Calculated properties

When ordered MgCuSi₀.₅Ge₀.₅O₄ [Imm2, no. 44] is calculated with PBEsol, the density is 4.897 g/cm^3, the average nearest-neighbor distance ⟨d_NN⟩ is 1.808 angstrom, the cell length a is 5.737 angstrom, the b-axis length is 5.933 angstrom, the c is 8.057 angstrom and the average nearest-neighbor distance at the 6-coordinate Cu site is 2.082 angstrom. We ran PBE+D3(BJ) on Sr₃NBi [Pm3̄m, no. 221] and found that its longitudinal sound speed in the polycrystalline material is 4.145 km s⁻¹, its transverse acoustic velocity v_T in polycrystalline form is 2.625 km s⁻¹ and its Debye temperature derived from elastic moduli is 281.4 K. When Zr₄Co₂In₅ [P2/m, no. 10] is calculated with PBE, the average volume per atom is 20.6 Å^3/atom. When CrFeCu₄Ge₂ [R3̄m, no. 166] is calculated with PBE, the magnetic moment is 0.82 Bohr magnetons per atom. In experiments on unstrained AuMg (Pm-3m), the volume is 17.48 Å³/atom (diffraction). We ran PET-OMat-S (machine-learned potential) on B2 AuMg [Pm-3m] (+1.2% uniaxial strain along [001]) and found that its average volume per atom is 18.1 Å^3/atom. We ran r²SCAN on dhcp Ag (remark: without LO-TO splitting) and found that its top zone-centre optical mode is 169 cm⁻¹. We ran PET-OMAD-S (machine-learned potential) on LiMgP [Pnma, no. 62] and found that its arithmetic mean of the Voigt and Reuss shear moduli is 39.52 GPa and its VRH-averaged elastic modulus E is 94.17 GPa. When a two-dimensional structure of CaZnBr₄ is calculated with HSEsol, the IP is 8.20 eV. We ran PBEsol on BaHfZn2 [P4/mmm] (-1% uniaxial strain along [110]) and found that its mean strain normal to the load axis is 0.177 %. We ran r²SCAN on MnFePtNi [Cmmm, no. 65] and found that its magnetic moment is 1.96 Bohr magnetons per atom. We ran PET-MAD-S 1.6 (machine-learned potential) on Hg4SeTe3 [I-42m] and found that its compression modulus is 40 GPa. Measurements on K3Sb (cubic, Fm-3m) find a band gap of 1.4 eV (p-type photocathode). When cubic K₃Sb (at 4 GPa) is calculated with PBE+D3, the calculated electronic band gap is 1.67 eV.